| Formula | Space group | Case | measured | Functional | Volume [Å³/atom] |
|---|---|---|---|---|---|
| SnSi3C4 | No. 156 | +3% biaxial strain in the (0001) plane | - | GFN1-xTB (tight binding) | 12.3 |
| tetragonal BaTiO3 | P4mm | -1% biaxial strain in the (100) plane | unstrained BaTiO3 (P4mm): volume = 12.85 Å³/atom (diffraction) | WC | 12.6 |